Computed values

| formula | symmetry | system | experiment | theory | volume per atom [Å3/atom] |
|---|---|---|---|---|---|
| cubic potassium hexachlorotellurate | Fm-3m, No. 225 | at 2 GPa | K2TeCl6 (Fm-3m) at ambient pressure: volume 28.96 Å³/atom (diffraction) | LDA | 24.5 |
| CoTlFeO4 | Pnma | - | - | PBE+U | 12.4 |
| PtCo3Ge2Si2 | Pm, No. 6 | at 3 GPa | - | PBEsol | 12.7 |
| SnSiO3 | Pm-3m, No. 221 | - | - | revPBE | 10.4 |
| ordered Sn0.5Si0.5O2 | I41md, No. 109 | - | - | rigid-ion Morse (force field) | 10.2 |
| GeTiO3 | P4mm, No. 99 | - | - | PBEsol | 12.3 |
| β-germanium nitride | P63/m, No. 176 | +0.5% biaxial strain in the (0001) plane | - | SevenNet-0 (machine-learned potential) | 12.8 |
| ordered In0.5Ga1.5O3 | Cm, No. 8 | +1% biaxial strain in the (010) plane | - | PBEsol | 11.6 |